DFT results

1. BiTi₂O₆ (C2/c): r2SCAN+rVV10 mean atomic volume 12.3 Å3/atom
2. Nd2CoMnO6 (C2/c): r2SCAN+U mean atomic volume 11.5 Å3/atom
3. SnV₂O₅ (Cc): r2SCAN+U+rVV10 mean atomic volume 11.1 Å3/atom
4. nickel monophosphide (Cmc2₁): DFT (r2SCAN) mean atomic volume 12.2 Å3/atom; vs experiment: NiP (Pbca): volume 12.72 Å³/atom (diffraction)
5. Sc₄B (Cmcm): DFT (r2SCAN) mean atomic volume 20.6 Å3/atom
6. Sr2YAlO5 (Pbcm): r2SCAN+rVV10 mean atomic volume 13.3 Å3/atom
7. LaScHfO₅ (P2₁2₁2₁): DFT (r2SCAN) mean atomic volume 14.2 Å3/atom
8. FeB-type titanium monosilicide: DFT (r2SCAN) mean atomic volume 14.7 Å3/atom
9. Ba3Ti2VN6 (P4/nmm): DFT (r2SCAN) mean atomic volume 15.8 Å3/atom
10. NdZr3Ta2 (P4/nmm): DFT (r2SCAN) mean atomic volume 23.3 Å3/atom
11. NdCo₂In (Pmma): DFT (r2SCAN) mean atomic volume 19.4 Å3/atom
12. CoZn2Si (P21): DFT (r2SCAN) mean atomic volume 12.7 Å3/atom
13. GaP₃N₆ (P1): r2SCAN+rVV10 mean atomic volume 10.7 Å3/atom
14. Al(AsF6)F2 (C2/m): DFT (r2SCAN) mean atomic volume 13.4 Å3/atom
15. Cu₄TaO₄ (P2/c): DFT (r2SCAN) mean atomic volume 12.8 Å3/atom
16. Ti₅W₃In₂ (P6₃/mmc): DFT (r2SCAN) mean atomic volume 18.2 Å3/atom